Computed values

DFT-r2SCAN gives Ge$_4$Ir$_6$As$_4$S$_9$ in Cmc2$_1$, #36 a density ρ of 8.55 g cm⁻³, an E$_{compound}$ − E$_{competing}$ phases of 25 meV atom⁻¹ and an atomization energy per atom of 4.79 eV atom⁻¹.
DFT-r2SCAN gives MgPtSn in P63mc a net spin moment of 0.00 μB/atom.
DFT-PBEsol predicts that HfPt$_5$Si in P4/mmm, #123 has a net spin moment of 0.00 μB/atom.
r²SCAN+rVV10 gives WSCl$_4$ in I4, #79 a density ρ of 3.69 g cm⁻³, an E$_{compound}$ − E$_{competing}$ phases of 22 meV atom⁻¹ and an atomization energy per atom of 3.79 eV atom⁻¹. As measured, WSCl4 (P-1) has a density of 3.76 g/cm³ (single crystal, X-ray density, X-ray diffraction).
DFT-r2SCAN gives Sc$_3$Be$_8$P$_8$ in C2/m, #12 a net spin moment of 0.00 μB/atom.
r²SCAN+rVV10 with independent particles and HSE06's gap gives SbTeCl in P3m1, #156 an ε$_∞$ (IPA) of 10.23, a difference in optical absorption threshold between polarizations of 0.34 eV and an absorption coefficient at 589 nm of 2.70 per μm.
DFT-r2SCAN predicts that CsTaB$_2$O$_6$ in Cm, #8 has a net spin moment of 0.00 μB/atom.
DFT-r2SCAN predicts that SrNi2As2 in I4/mmm has a width of the energy window where the principal components of Re ε differ in sign of 0.00 eV, a chroma C* of 18, a perceptual lightness L* of 71, an a* (CIE 1976 L*a*b*) of 7, a b* of 16 and a minimum plasma energy over polarizations of 3.23 eV.
r²SCAN+rVV10 gives AcF$_3$ in P6$_3$/mmc, #194 a density ρ of 7.88 g cm⁻³, an E$_{compound}$ − E$_{competing}$ phases of 13 meV atom⁻¹ and an atomization energy per atom of 6.24 eV atom⁻¹. As measured, AcF3 (P-3c1) has a density of 7.88 g/cm³ (printed as specific gravity).
DFT-r2SCAN gives 1T-ZrS$_2$ a volume of 24.0 Å³ per atom.
r²SCAN+rVV10 predicts that KLaTe$_2$ in R-3m, #166 has a lowest zone-centre optical mode frequency of 89 1/cm and an ω$_{max}$(Γ) with LO–TO splitting of 165 1/cm.
DFT-r2SCAN predicts that MgSnP$_2$Se$_6$ in P-1, #2 has a volume of 24.7 Å³ per atom.
anisotropic Eliashberg theory in PBEsol gives ScHf3BN3 in Pm-3m an anisotropic Eliashberg T$_c$ of 0.0 K.
r²SCAN+rVV10 predicts that YCI in C2/m, #12 has a volume of 24.6 Å³ per atom. In experiments on YCI (C2/m), the volume is 24.03 Å³/atom (diffraction).
r²SCAN+rVV10 gives Lu$_2$ZrSb$_2$ in P4/nmm, #129 a volume of 25.7 Å³ per atom.
Boltzmann equation in PET-MAD, on a structure that the potential relaxed and DFT didn't predicts that CsScS$_3$ in P2$_1$/c, #14 (temperature: 300) has a Tr(κ$_L$)/3 at 300 K (BTE, ML interatomic potential) of 1.13 W/m·K, a maximum directional lattice thermal conductivity κ$_{lat}$ at T = 300 K (BTE with MLIP force constants) of 2.76 W/m·K, a smallest principal value of the MLIP-based BTE lattice thermal conductivity tensor at 300 K of 0.30 W/m·K, an anisotropy factor κ$_{lat}$(max)/κ$_{lat}$(min) at T = 300 K from the BTE with MLIP force constants of 9.30, a κ$_L$,avg (300 K, isotopically pure, BTE, MLIP) of 1.14 W/m·K and a phonon ⟨Γ/ω⟩ at 300 K (MLIP, BTE) of 4.3 %.